Calculated properties

Calculations on the (100) surface of MnGe4Se5 (I4) (8.7 Å film) with r2SCAN yield a maximum spin magnetic moment on a single atom of 4.383 μB.

With r2SCAN, we obtain for In3PAs2 (I-4m2) a calculated direct band gap of 0.372 eV. When In3PAs2 (alloy, F-43m) is measured, the band gap is 0.7 eV (0 K, transmission edge and photoluminescence).

With HSE06, we obtain for a neutral silver-on-chromium antisite in CrAg7 (Fm-3m) (Cr-rich environment, 32 atoms per supercell) (remark: doubtful: it includes the strain energy of another functional's geometry) a formation energy of -0.3 eV.

Calculations on a neutral platinum monovacancy (next to 4 Se and 2 Te) in a sheet of Pt2Se3Te (24 atoms/cell) with rVV10 (remark: doubtful) yield a work function Φ of 5.4 eV.

Calculations on a neutral As vacancy (next to 3 Al and 1 Ga) in Ga3Al3N4As2 (P3m1) (36-atom cell) with LDA yield a mean density of states in a window of roughly ±0.4 eV centred on E_F of 0.108 states/eV per atom.

Calculations on a neutral O interstitial in Hg3SeTe2 (P3m1) (36-atom cell, from the pure elements) with PBEsol yield a formation energy of 0.0 eV.

With HSE06, we obtain for phosphorus replacing selenium (site 1 of 4) in a sheet of HfZrS2Se2 (substitution level 1/12) a calculated largest spacing between adjacent energy levels near the Fermi level of 1.365 eV and a calculated highest occupied to lowest unoccupied eigenvalue gap of 0.000 eV.

Calculations on hafnium replacing niobium in C14 NbCo2 (P6_3/mmc) (substitution level 1/12) with PBEsol yield a substitutional energy of -0.5 eV.

With PET-MAD-S 1.6+D3(BJ) (machine-learned potential), we obtain for phosphorus replacing selenium (next to 4 Cd) in Cd2ZnS2Se (R3) (substitution level 1/4) a substitutional energy of 2.1 eV.

With HSE06, we obtain for hafnium replacing zirconium (site 2 of 2) in Zr4GaN2S (P-6m2) (substitution level 1/16) a substitutional energy of 0.2 eV.

With PET-MAD-S 1.6 (machine-learned potential), we obtain for PtPd6Ag2 (C2/m) (remark: without LO-TO splitting) a highest phonon wavenumber at q = 0 (without LO–TO splitting) of 198 cm^-1.

With r2SCAN, we obtain for nickel replacing ruthenium (site 4 of 5) in Ru5Co7 (P3m1) (20% Ni substitution) a mean density of states in a window of roughly ±0.4 eV centred on E_F of 0.974 states/eV per atom, a spin polarisation of the electronic states near the Fermi level of -28.95 %, a cell spin magnetic moment of 13.13 μB and a maximum spin magnetic moment on a single atom of 1.976 μB.

With PBEsol, we obtain for PtNi5(101) (P4/mmm) (12.5 Å thick film) a specific surface energy of 2.4 J/m².

Calculations on a neutral copper monovacancy (next to 8 Au and 6 Cu) in Au5Cu4Al (P4/mmm) (pure-element reservoirs, 40-atom supercell) with r2SCAN+SOC (remark: doubtful: it includes the strain energy of another functional's geometry) yield a formation energy of 0.6 eV.

Calculations on Hf2Nb3TiC6 (C2/m) with r2SCAN+SOC yield a calculated E_g of 0.0 eV.

Calculations on ZrCoZn (P-62m) with HSE06 yield a mean density of states in a window of roughly ±0.2 eV centred on E_F of 0.567 states/eV per atom.

With r2SCAN+SOC, we obtain for Au2AgZn(11-20) (R-3m) (13.1 Å thick film) a work function Φ of 4.5 eV.

With r2SCAN, we obtain for SrLaCo(100) (Cmcm) (7.8 Å thick film) a specific surface energy of 0.6 J/m².

With PBEsol, we obtain for a neutral palladium monovacancy (11-fold site) in Pd3Ni3Ag2Sn4 (P2/m) (pure-element reservoirs, 24-atom supercell) a formation energy of 0.6 eV.

Calculations on Sr2LuNbO6 double perovskite(010) (8.7 Å thick film) with HSE06 yield an EA of 2.0 eV.

With HSE06, we obtain for Sc3IrGa2Al3(10-10) (P-62m) (11.5 Å thick film) (remark: doubtful: it includes the strain energy of another functional's geometry) a specific surface energy of 1.8 J/m².

Calculations on a neutral Mo vacancy (next to 3 C and 3 N) in NbMo3C2N2 (P-6m2) (32-atom cell, from the pure elements) with optPBE-vdW (remark: doubtful: it includes the strain energy of another functional's geometry) yield a formation energy of 3.4 eV.

With AM05, we obtain for indium replacing calcium (site 2 of 2) in two-layer pseudowollastonite (calcium metasilicate) (substitution level 1/6) a calculated highest occupied to lowest unoccupied eigenvalue gap of 0.314 eV.

Calculations on platinum replacing cadmium in wurtz-stannite Cu2CdSiS4 (substitution level 1/4) with HSE06 (remark: doubtful: it includes the strain energy of another functional's geometry) yield a substitutional energy of 2.5 eV.

Calculations on a neutral nitrogen monovacancy (site 5 of 6) in Ga2B5N6As (Cm) (pure-element reservoirs, 42-atom supercell) with PET-OMAD-S+D3(BJ) (machine-learned potential) yield a formation energy of 2.6 eV.

With r2SCAN+rVV10, we obtain for barium replacing cesium in Cs2CoS2F (P-3m1) (substitution level 1/8) (remark: doubtful: the cell isn't fully relaxed) a cell spin magnetic moment of 3 μB and a maximum spin magnetic moment on a single atom of 2.513 μB.

Calculations on BaNiO2 (P3121) with r2SCAN yield a bulk modulus B_0 of 94 GPa.

With PBEsol, we obtain for HfTi3C2As2 (P3m1) a bulk modulus B_0 of 179 GPa.

Calculations on In3Al2P5(100) (C2) (18.1 Å thick film) with PBEsol yield an E_vac − E_VBM of 4.7 eV.

Calculations on iridium replacing sulfur in β-gallium(II) sulfide (substitution level 1/16) with rVV10 yield a calculated largest spacing between adjacent energy levels near the Fermi level of 0.480 eV and a calculated highest occupied to lowest unoccupied eigenvalue gap of 0.000 eV. As measured, undoped GaS (P63/mmc) has a band gap of 2.5 eV.

With r2SCAN+D3(BJ), we obtain for a 2D sheet of ScSbSe3 (R3m) (layer number N = 1) an average nearest-neighbor distance of 2.721 Å, a geometric thickness (center to center of the outermost atoms) of 6.535 Å and an a-axis length of 3.944 Å.

Calculations on the (11-20) surface of WB2 (tungsten diboride) (R-3m) (9.0 Å thick film) with vdW-DF3-opt2 yield a work function Φ of 5.2 eV.